Task: estimate the r2SCAN result for Li5Ni3N3 (P-62m, No. 189).
Answer: mass density 3.36 g cm⁻³, E_coh per atom 3.70 eV atom⁻¹ and total DOS at the Fermi energy 0.303 per eV per atom

Task: estimate the r2SCAN result for TaIrB (Pnma, No. 62).
Answer: bulk modulus B 323 GPa

Task: estimate the r²SCAN+rVV10 result for TiMnAuP (P4/mmm).
Answer: V/N 16 Å^3/atom

Q: What does r2SCAN give for TiMoN2 (P63/mmc, No. 194)?
A: The ΔE_f is -1.1 eV atom⁻¹.

Task: estimate the HSE06 result for CoIn2AlO6 (Amm2, No. 38).
Answer: calculated smallest direct band-gap energy E_g,dir 2.52 eV

Q: What does derived from diffusion Monte Carlo on cohesion (with LDA's fixed nodes) and from the RPA on formation and cohesion (on r²SCAN's orbitals) give for chalcopyrite BeSiN2?
A: The RPA underestimate of E_coh is 0.19 eV atom⁻¹.

Q: What does r2SCAN give for LaFeSi (P-6m2, No. 187)?
A: The net magnetization is 0.0 μ_B/atom.

Task: estimate the r2SCAN result for TaN2 (C2/m, No. 12).
Answer: ΔE_f -1.1 eV atom⁻¹

Task: estimate the r²SCAN+rVV10 result for Ta2Se5 (P21/m, No. 11) (nonmagnetic calculation).
Answer: V/N 23 Å^3/atom

Task: estimate the PBEsol+DMFT at 600 K, paramagnetic result for Ruddlesden-Popper Ba2RuO4.
Answer: correlation-induced mass enhancement calculated with DMFT 2.60, Sommerfeld parameter γ per f.u. in dynamical mean-field theory (DMFT) 25.2 mJ/(mol K²), largest unscreened (instantaneous) local moment along one axis within DMFT 1.86 μB, DMFT long-time local moment along one axis in the paramagnetic state, maximum over sites 1.20 μB and paramagnetic DMFT band gap 0.0 eV

Task: estimate the r2SCAN result for ScCo2Sn (P4/mmm).
Answer: net magnetization 0.0 μ_B/atom
As measured, ScCo2Sn (Fm-3m) has a saturation moment per atom of 0.255 μB (at 4.2 or 5 K).

Q: What does r²SCAN+rVV10 give for CoO2H (Pbcn, No. 60)?
A: The V/N is 7 Å^3/atom.
In experiments on CoO2H (P63/mmc), the volume is 7.77 Å³/atom (diffraction).

Q: What does PBEsol give for HfTa2W4 (R-3m, No. 166)?
A: The net magnetization is 0.0 μ_B/atom.

Task: estimate the r²SCAN+U result for MnAuF3 (P1, No. 1).
Answer: calculated band gap 0.0 eV

Q: What does r2SCAN give for Au6AlSi (C2, No. 5)?
A: The mass density is 14.17 g cm⁻³, the energy relative to competing phases is 30 meV per atom, the E_coh per atom is 3.71 eV atom⁻¹ and the total DOS at the Fermi energy is 0.26 per eV per atom.

Task: estimate the r²SCAN+rVV10 result for Co3MnSe4 (P-4m2, No. 115).
Answer: highest magnetic moment on any atom 4.19 μB, μ_0M_s 0.00 T and energy of the lowest non-ferromagnetic order relative to the ferromagnetic state -192 meV per magnetic atom

Task: estimate the r2SCAN result for a (10-13)-oriented LaGaAl surface (P6/mmm, No. 191).
Answer: surface energy γ 1.1 J m⁻²

Q: What does r²SCAN+U give for LiMn2Fe3O8 (P43212, No. 96)?
A: The V/N is 10 Å^3/atom.

Q: What does r²SCAN+rVV10 give for MgTa2O6 (Pbcn, No. 60)?
A: The ΔE_f is -3.2 eV atom⁻¹.

Task: estimate the r²SCAN+U+rVV10 result for FeRhO2(SO4) (Pm, No. 6).
Answer: ΔE_f -1.4 eV atom⁻¹

Task: estimate the r2SCAN result for Fe3InN (Pm-3m).
Answer: shear modulus 78 GPa and elastic modulus 201 GPa

Q: What does r²SCAN+U give for SnVO4 (Cmmm, No. 65)?
A: The mass density is 5.91 g cm⁻³ and the energy relative to competing phases is 27 meV per atom.

Task: estimate the PBEsol result for CoNi2P (I-4, No. 82).
Answer: ΔE_f -0.5 eV atom⁻¹

Task: estimate the r²SCAN+U+rVV10 result for CoWO3(SeO4) (P-1, No. 2).
Answer: ΔE_f -1.4 eV atom⁻¹